Computed values

Within GGA-PBEsol, rhombohedral CNZr3 in R3c, #161 (remark: doubtful: it includes the strain energy of another functional's geometry) is found to have a formation enthalpy of -1.14 eV/atom. Within GGA-PBEsol, tetragonal AlN3Sc2 in I4/mmm, #139 is found to have a formation enthalpy of -1.74 eV/atom. trigonal Au2Br2ClCu in P3m1, #156 was studied in SevenNet-l3i5 (machine-learned potential) (remark: doubtful: it includes the strain energy of another functional's geometry), where its formation enthalpy equals 0.07 eV/atom. Within r²SCAN, AgAlS2 in P3m1 (remark: doubtful: it includes the strain energy of another functional's geometry) is found to have a formation enthalpy of -0.85 eV/atom. Within LDA, Cu2AlGaS4 in I-4 is found to have a formation enthalpy of -0.86 eV/atom. Within PBE+U, monoclinic F9Ni2O3V2 in C2, #5 is found to have a formation enthalpy of -2.35 eV/atom. cubic Mn3Ni4O12Sr in Im-3, #204 was studied in PBE+U, where its formation enthalpy equals -1.57 eV/atom. monoclinic Ge2MoRu2Si4 in Cm, #8 was studied in GGA-PBEsol, where its formation enthalpy equals -0.34 eV/atom. rhombohedral CN4Zr5 in R-3m, #166 was studied in revPBE (remark: doubtful: it includes the strain energy of another functional's geometry), where its formation enthalpy equals -1.48 eV/atom. Within GGA-PBEsol, orthorhombic ordered Ta0.75Nb0.25C in Cmmm, #65 (remark: doubtful: it includes the strain energy of another functional's geometry) is found to have a formation enthalpy of -0.66 eV/atom. ferroelectric LiO3Ta was studied in r²SCAN, where its formation enthalpy equals -2.95 eV/atom. In experiments on it, the formation enthalpy is -1416 kJ/mol (rhombohedral, powder, 298 K, oxide melt solution calorimetry with thermochemical cycle). HTT CuLa2O4 was studied in LDA (remark: doubtful: it includes the strain energy of another functional's geometry), where its formation enthalpy equals -2.96 eV/atom. Within GGA-PBE, rhombohedral O3Sc2 in R-3, #148 (remark: doubtful: it includes the strain energy of another functional's geometry) is found to have a formation enthalpy of -3.56 eV/atom. When O3Sc2 (C-type (bcc), Ia-3) is measured, the formation enthalpy is -1909 kJ/mol (298.15 K). Within LAK, monoclinic AgBiH4O4 in P2/m, #10 (remark: doubtful: it includes the strain energy of another functional's geometry) is found to have a formation enthalpy of -0.98 eV/atom. Within GGA-PBEsol, an atomically thin sheet of Pb3S2Se2Sn is found to have a formation enthalpy of -0.45 eV/atom. Within PET-OMat-S (machine-learned potential), trigonal AuSbTe2 in P3m1, #156 is found to have a formation enthalpy of 0.08 eV/atom. monoclinic AlAs3In2 in Cc, #9 was studied in MACE-MPA-0+D3(BJ) (machine-learned potential), where its formation enthalpy equals -0.25 eV/atom. Within GGA-PBEsol, rhombohedral ordered KCl0.8Br0.2 in R-3m, #166 is found to have a formation enthalpy of -1.98 eV/atom. monoclinic LiS2Sb in C2/c, #15 was studied in rSCAN (remark: doubtful: it includes the strain energy of another functional's geometry), where its formation enthalpy equals -0.77 eV/atom. Within PBE+D3(BJ), monoclinic SSe3SnV in Pm, #6 is found to have a formation enthalpy of -0.50 eV/atom. tetragonal Ca5Si3 in I4/mcm, #140 was studied in GGA-PBE, where its formation enthalpy equals -0.49 eV/atom. Experiment gives it a formation enthalpy of -442.4 kJ/mol, or -0.5731 eV/atom (powder, 298 K, Knudsen effusion mass spectrometry and microbalance). Within r²SCAN, orthorhombic AuNa4Pb4Pd3 in C222, #21 (remark: doubtful: it includes the strain energy of another functional's geometry) is found to have a formation enthalpy of -0.33 eV/atom. Within PET-OMat-S (machine-learned potential), cubic Ga4N3P in P-43m, #215 is found to have a formation enthalpy of -0.29 eV/atom. tetragonal AgInO6Zr2 in I-42m, #121 was studied in revTPSS (remark: doubtful: it includes the strain energy of another functional's geometry), where its formation enthalpy equals -2.26 eV/atom.